When Zr$_{4}$N$_{4}$AtI$_{3}$ (Pmm2) is calculated with r2SCAN+D3(BJ), the calculated band-gap energy is 1.42 eV.
We ran HISS on PuSi (Pnma) and found that its calculated band-gap energy is 0.00 eV.
When C$_{10}$H$_{12}$P$_{2}$O$_{4}$ (P-1) is calculated with DSH, the calculated band-gap energy is 6.40 eV.
When Cs2PbTe2 (Ibam) (+1.2% biaxial strain in the (001) plane) is calculated with B1WC, the calculated band-gap energy is 2.28 eV.
We ran rVV10 on Pt$_{2}$TaS$_{6}$ (C2/m) (on the lattice of Zr2TaS6) and found that its calculated band-gap energy is 0.00 eV.
We ran HSE12 on CsRbV2N4 (F-43m) (-3.6% biaxial strain in the (001) plane) and found that its calculated band-gap energy is 1.49 eV.
We ran DFT (PBEsol) on Cu2HgSiTe3S (Pc) and found that its calculated band-gap energy is 0.17 eV.
When NbBSe (R-3m) is calculated with HSE06 hybrid DFT, the calculated band-gap energy is 0.00 eV.
When C$_{3}$H$_{6}$O (P2$_{1}$/c) is calculated with rVV10, the calculated band-gap energy is 3.37 eV.
When Al2Ga2S5Se (C2) is calculated with B1WC, the calculated band-gap energy is 2.07 eV.
When La$_{5}$Bi$_{4}$As (Immm) is calculated with HSE06 hybrid DFT, the calculated band-gap energy is 0.00 eV.
We ran DFT-LDA on C$_{12}$H$_{14}$N$_{4}$O$_{6}$Zn (P-1) (at 1 GPa) and found that its calculated band-gap energy is 2.18 eV.
When BaAl$_{2}$Mn$_{2}$O$_{8}$ (P-3) is calculated with HSE06 hybrid DFT, the calculated band-gap energy is 2.45 eV.
We ran GW (G0W0 from PBE) on a two-dimensional (2D) nanosheet of SnInBiTe$_{4}$ (+1% uniaxial strain along a shortest lattice vector) and found that its calculated band-gap energy is 0.51 eV.
When fergusonite LuNbO$_{4}$ is calculated with HSE06 hybrid DFT, the calculated band-gap energy is 5.30 eV.
We ran HSE06 hybrid DFT on CdGe$_{2}$O$_{5}$ (P-1) and found that its calculated band-gap energy is 3.56 eV.
When Cu$_{4}$NiSi$_{2}$S$_{7}$ (C2) (at 6 GPa) is calculated with PBEsol+DMFT, the calculated band-gap energy is 0.00 eV.
When Cs2CuIrI6 (Fm-3m) is calculated with HSE06 hybrid DFT, the calculated band-gap energy is 0.75 eV.
We ran revTPSS on NaHg$_{2}$GaS$_{4}$ (I-42m) (+2.25% biaxial strain in the (001) plane) and found that its calculated band-gap energy is 0.72 eV.
When Sc$_{2}$GaAlN$_{4}$ (I-4) (-1.5% uniaxial strain along [110]) is calculated with GW (G0W0 from HSE06), the calculated band-gap energy is 4.20 eV.
As measured, unstrained CaSnO3 (R-3) has a band gap of 4.4 eV (powder, optical absorption). We ran r2SCAN meta-GGA on CaSnO$_{3}$ (R-3) (-1.5% biaxial strain in the (0001) plane) and found that its calculated band-gap energy is 3.95 eV.
We ran mBEEF on PbMgSe$_{2}$ (Pmmn) and found that its calculated band-gap energy is 1.49 eV.
When SrLa$_{2}$Ni$_{3}$Ag$_{3}$ (P-62m) is calculated with vdW-DF3-opt1, the calculated band-gap energy is 0.00 eV.
When Cu$_{5}$Ge (R32) (+1.5% uniaxial strain along [11-20], other dimensions held) is calculated with HSE06 hybrid DFT, the calculated band-gap energy is 0.00 eV.
When SiSSe (P21/c) (+2% uniaxial strain along [001], other dimensions held) is calculated with LC-ωPBE, the calculated band-gap energy is 8.92 eV.
We ran DFT (PBEsol) on ilmenite-type ZnGeO3 (R-3) (+4.5% shear strain between [1-100] and [0001]) and found that its calculated band-gap energy is 2.32 eV.
Experiment gives unstrained PbS0.5Se0.5 (alloy, Fm-3m) a band gap of 0.33 eV (300 K). We ran TPSS on Pb2SeS (P4/mmm) (-1.5% biaxial strain in the (001) plane) and found that its calculated band-gap energy is 0.19 eV.
When Ba2IrPtSe6 (Fm-3m) is calculated with DFT-LDA, the calculated band-gap energy is 0.00 eV.
When Ag$_{4}$Hg$_{2}$Sn$_{2}$SOTe$_{6}$ (Cm) is calculated with r2SCAN meta-GGA, the calculated band-gap energy is 0.23 eV.
In the lab, unstrained CdGeAs2 (I-42d) shows a band gap of 0.53 eV (0 K). We ran HSE06 hybrid DFT on chalcopyrite CdGeAs$_{2}$ (-1.5% biaxial strain in the (110) plane) and found that its calculated band-gap energy is 0.62 eV.
When AgCu$_{2}$Al$_{4}$ (Cmmm) (on the lattice of RhCu2Al4) is calculated with rSCAN, the calculated band-gap energy is 0.00 eV.
We ran PBEsol+DMFT on Mn2CuSi (F-43m) and found that its calculated band-gap energy is 0.00 eV.